First-principles data

Ruddlesden-Popper Sr2SnO4 (space group I4/mmm); r2SCAN; computed least direct gap with spin-orbit coupling: 3.95 eV; vs measured: Sr2SnO4 (Cmce): optical gap 4.6 eV (roughly, at an unstated temperature, by optical absorption)
ordered Cd0.5Zn0.5Te(100) surface (space group P-4m2), CdTe-terminated, with ZnTe beneath, from the bulk band edges; HSE06; ionization energy: 5.59 eV
beta-Si3N4, N-on-Si antisite defect; HSE06; zero phonon line (hole capture at charge -2): 3.02 eV; relaxation energy (hole capture at charge -2): 1.18 eV; emission peak if radiative (hole capture at charge -2): 1.84 eV; emission width at 300 K (hole capture at charge -2): 0.80 eV
Ga2AlVO6(100) surface (space group C2/c), Ga-terminated, with O beneath, from the bulk band edges; r2SCAN+U; electron affinity: 4.51 eV
baddeleyite (ZrO2), Ca–Ca complex (Ca_Zr–Ca_Zr); HSE06 (remark: the host may rearrange around Ca_Zr–Ca_Zr(-2)); metastable transition level above valence band (-2/-3): 2.49 eV; metastable transition level below conduction band (-2/-3): 2.71 eV
ordered BeSe0.5S0.5 (space group I-42d), S-site vacancy, Δμ at the growth limit of lowest defect ΔHf; r2SCAN with HSE06 band edges (remark: further charges may be stable); formation energy with Fermi level at valence band top (charge +2): -0.84 eV; formation energy with Fermi level at valence band top (charge +1): 1.06 eV; formation energy with Fermi level at valence band top (charge 0): 3.01 eV
HfSnO4 (space group Cmmm), Hf-site Al; r2SCAN with HSE06 band edges (remark: further charges may be stable); unpaired electrons (charge 0): 1; unpaired electrons (charge -1): 0.00
Ba2P2TeO9(011) surface (space group P-1), O-terminated, with O and Te beneath, from the bulk band edges; r2SCAN; ionization energy: 6.62 eV